{"compound": "Ga2AlP3", "space_group": "Cc, no. 9", "method": "DFT (PBEsol)", "formation enthalpy [eV/atom]": -0.46}
{"compound": "Hf2SSe3", "space_group": "P3m1", "method": "DFT-LDA", "formation enthalpy [eV/atom]": -1.43}
{"compound": "HfIr2NiSi4", "space_group": "Pm, no. 6", "method": "PET-OMat-S (machine-learned potential)", "softest optical mode frequency at q = 0 (negative if unstable) [1/cm]": 69.94}
{"compound": "Sn2Ge5Si", "space_group": "Fmm2, no. 42", "method": "PBE+D3", "atomic volume [Å³ per atom]": 26.6}
{"compound": "Ga5As3Sb2", "space_group": "Cm", "system": "-1.2% biaxial strain in the (001) plane", "method": "MACE-MPA-0 (machine-learned potential)", "E_strain [meV/atom]": 2.018, "average in-plane stress (tensile positive) [GPa]": -1.056}
{"compound": "zinc blende InAs", "space_group": "F-43m, no. 216", "system": "+2.4% biaxial strain in the (111) plane", "method": "PBEsol+D3(BJ)", "E_strain [meV/atom]": 11.42, "average in-plane stress (tensile positive) [GPa]": 2.676}
{"compound": "AgNO3", "space_group": "R3m, no. 160", "method": "r2SCAN0", "computed smallest valence-to-conduction band gap at the same k-point [eV]": 5.019}
{"compound": "Sn2SSe3", "space_group": "P-3m1, no. 164", "system": "+1% biaxial strain in the (0001) plane", "method": "r2SCAN+D3(BJ)", "mh* (harmonic average over directions) [m₀]": 0.872, "E_strain [meV/atom]": 2.097, "average in-plane stress (tensile positive) [GPa]": 1.326}
{"compound": "CuGaI4", "space_group": "P2/m", "system": "at 4.5 GPa", "method": "r2SCAN+D3(BJ)", "atomic volume [Å³ per atom]": 27.1, "measured": "CuGaI4 (I-4) at ambient pressure: volume 35.91 Å³/atom (diffraction)"}
{"compound": "YF3", "space_group": "Pnma", "system": "+1.5% biaxial strain in the (001) plane", "method": "PET-OMAD-S (machine-learned potential)", "remark": "doubtful: it relaxed to a cell whose proportions differ from the given one's by over 8%", "E_strain [meV/atom]": 3.028, "average in-plane stress (tensile positive) [GPa]": 2.778}
{"compound": "AlGa2As3", "space_group": "I-4m2, no. 119", "method": "r2SCAN meta-GGA", "mh* (harmonic average over directions) [m₀]": 0.173}
{"compound": "FeB-type HfSi", "method": "DFT (PBEsol)", "lattice constant a [Å]": 6.838, "unit-cell edge length b [Å]": 3.766, "c-axis length [Å]": 5.212, "D_calc [g/cm^3]": 10.22, "mean nearest-neighbor separation [Å]": 2.573, "smallest first-neighbour distance of silicon [Å]": 2.455, "measured": "a = 6.889, b = 3.772, c = 5.223 Å (diffraction, on the paper's own axes), density 10.27 g/cm³ (FeB type)"}